First-principles data

r2SCAN+D3(BJ) gives C2 Cl4 Lu3 Sc1 in Pm a crystal density of 6.255 g/cc, an average distance from each atom to its closest neighbor of 2.495 Å, a unit-cell parameter a of 6.132 Å, a unit-cell parameter b of 3.542 Å, a lattice parameter c of 9.220 Å and an angle β between the conventional lattice vectors a and c of 102.8 deg.
DFT-PBEsol gives Hg4 S1 Se1 Te2 in R$\bar{3}$m (at 1.5 GPa) a computed band gap of 0.0 eV.
As measured, SrIn2O4 (Pnma) has a volume of 13.10 Å³/atom (diffraction). DFT-r2SCAN gives calcium ferrite-type SrIn$_2$O$_4$ an average volume per atom of 13 Å³ per atom.
DFT-PBEsol predicts that ZrNb2C2 in R-3m (on the lattice of TaNb2C2) has a D(E) averaged from about 0.2 eV below to about 0.2 eV above E$_F$ of 0.301 states/eV per atom, a direction-averaged Drude plasma frequency of 3.239 eV, a ħω_p,ab of 3.393 eV, a Drude plasma frequency for light polarized along c of 2.907 eV, a ρ$_{0λ}$ averaged over transport directions of 24.02 10⁻¹⁶ Ω m² and a resistivity–mean free path product in the basal plane of 22.61 10⁻¹⁶ Ω m².
DFT-r2SCAN predicts that WAgNi4 in F-43m has a D(E) averaged from about 0.2 eV below to about 0.2 eV above E$_F$ of 0.963 states/eV per atom, a direction-averaged Drude plasma frequency of 3.173 eV and a ρ$_{0λ}$ averaged over transport directions of 10.04 10⁻¹⁶ Ω m².
optPBE-vdW gives HfTa2W3 in Cmm2 (on the lattice of TiTa2W3) a D(E) averaged from about 0.2 eV below to about 0.2 eV above E$_F$ of 0.905 states/eV per atom.
DFT-r2SCAN gives Ge4 Si1 Sn3 in Cm (+3% strain applied along the [001] axis) an average volume per atom of 27 Å³ per atom.
HSE06+D3(BJ) predicts that Br1 Cl3 Sb4 Se4 in P3m1 (-1.2% strain applied along the [1$\bar{1}$00] axis) has a computed E$_g$^dir of 1.458 eV.